Calculated properties

ReMo (P4_2/mmc); DFT (r2SCAN); bulk modulus K 326 GPa
ordered Rb0.25K0.75HgSbTe2.5Se0.5 (Pm); DFT (r2SCAN); magnetization M 0.0 μB per atom
Al7Ni6Tb2LiSi2 (Cmmm); DFT (r2SCAN); lowest principal resistivity ρ_min at room temperature (phonon scattering only) 7.72 μΩ·cm; maximum-to-minimum directional resistivity ratio 2.91; electrical resistivity due to phonon scattering at 77 K, calculated with Ziman's formula and the r2SCAN functional 1.60 μΩ·cm; temperature coefficient of the phonon-limited resistivity at room temperature in r2SCAN 0.387 % per K; r2SCAN Drude scattering time τ at room temperature 21.6 fs; intraband plasma energy at the r2SCAN level 4.11 eV
TiMnSiO5 (P-1); HSE06, on the structure from r²SCAN+U; electronic part of the relative permittivity (εel) 3.96
Nb2Ge (Fddd); DFT (r2SCAN); ρ(300 K) for 8 nm × 8 nm wire from r2SCAN 71.7 μΩ·cm
Mn2PN3 (Cmc2_1); DFT (r2SCAN); magnetization M 0.0 μB per atom
InSc4Se6 (Cmcm); DFT (r2SCAN); formation energy from the elements -1.7 eV per atom
Zr8AlN7 (P6_3/mmc); DFT (r2SCAN); cell volume per atom 13 A^3/atom
AuIrDy2 (Fm-3m), (331)-oriented surface; DFT (r2SCAN); workfunction 3.3 eV
beta-MnO2; harmonic phonons (r²SCAN+U, with PBEsol+U's Born charges); lowest q = 0 optical phonon wavenumber at the r2SCAN+U level (negative for an unstable mode) 124 cm-1; max. phonon frequency at q = 0 (r2SCAN+U, without NAC) 800 cm-1; wavenumber of the softest cell-doubling mode from r²SCAN+U (negative when imaginary) 158 cm-1; wavenumber of the largest imaginary mode at the r²SCAN+U level (written as negative, 0 if absent) 0 cm-1; phonon ω_max (r2SCAN+U) 813 cm-1; r²SCAN+U mean phonon frequency ⟨ω⟩ 445 cm-1 [measured: MnO2 (lambda, delithiated spinel, Fd-3m): highest zone-centre phonon 640 cm⁻¹ (powder, ex situ Raman mapping)]
Na2(H2O2)(PF6)2 (P-1); r²SCAN+rVV10; formation energy from the elements -2.5 eV per atom
ThMnFe3P12 (R-3), double counting: fixed, bands: r2scan, kelvin: 600; r²SCAN+DMFT at 600 K with a fixed double counting; relative resistivity variation (assumed scattering rate 1/τ → 0.1/τ) 56 %
GaCd2F7 (Pnma), carriers: electrons; hybrid DFT (HSE06); minimum eigenvalue of the electron effective mass tensor at the HSE06 level 0.45 m₀; HSE06 electron effective mass along the heaviest direction 0.46 m₀; assured electron density-of-states effective mass (HSE06) 0.45 m₀; electron Fermi-surface complexity factor calculated with the HSE06 hybrid functional 1; assured electron complexity factor (HSE06) 1; smallest HSE06 direct gap between the first and second conduction bands near the band edge 1.86 eV
WO3 (R-3c); r²SCAN with the gap of HSE06, with independent particles; extinction coefficient κ of the film at a wavelength of 248 nm 1.51; real part of the film's complex refractive index at 248 nm 2.43
wurtzite BeO, (21-30)-oriented surface; DFT (r2SCAN); E_surf 1.6 J/m²
NbCrO4 (C2/m); r²SCAN+U (remark: without LO-TO splitting); highest phonon wavenumber at q = 0 (without LO–TO splitting) 895 cm-1
VTi4SiB2 (I4/mcm); DFT (r2SCAN); magnetization M 0.0 μB per atom
ordered LiIn1.5Al0.5GeSb (C2); DFT (r2SCAN); magnetization M 0.0 μB per atom
Al9Rh4Sc11 (Cmmm); DFT (r2SCAN); cell volume per atom 19 A^3/atom
SrLaAgTe3 (Pnma); r²SCAN+rVV10; bulk modulus K 38 GPa
ordered Mg0.4Hg0.2Zn0.4Se (I-4m2); DD-r²SCANH with spin-orbit coupling; calculated electronic band gap 2.2 eV
TaSi2 (I4/mmm), (110)-oriented surface; DFT-PBEsol; workfunction 4.1 eV [measured: TaSi2 (P6222): work function 4.71 eV (298 K)]
TiTlS2 (P6_3/mmc); r²SCAN, from the Fermi surface; average unscreened plasma frequency 4.17 eV
GeAs4 (R-3m); r²SCAN+rVV10; shear modulus G 48 GPa; Young's modulus 122 GPa
Ru6Mn2N (P-3m1); DFT (r2SCAN); formation energy from the elements -0.1 eV per atom
Gd2Y2O4TeF2 (I4/mmm); hybrid DFT (HSE06); highest magnetic moment on any atom 6.86 μ_B; saturation magnetization 0.00 T; energy of the lowest non-ferromagnetic order relative to the ferromagnetic state -2 meV per magnetic atom
MgAs4 (P21/c), wavelength: 850, thickness: 600, diameter: 5, bias: 1.2, gap: HSE06, bands: hse06; HSE06, with r²SCAN's spin-orbit correction; calculated energy gap of the photodiode's absorbing layer 0.67 eV
Zn3V2O8 (R-3m); DFT (r2SCAN); magnetization M 0.0 μB per atom
Ga2MgGeN4 (Pc); DFT (r2SCAN); cell volume per atom 12 A^3/atom
RuWB4 (Pmma), (011)-oriented surface; DFT (r2SCAN); workfunction 4.5 eV
TcVN4H4 (Pmma); DFT (r2SCAN); magnetization M 0.0 μB per atom
Sc3CuAl7Ge (Pmmm), (112) surface; DFT (r2SCAN); workfunction 4.2 eV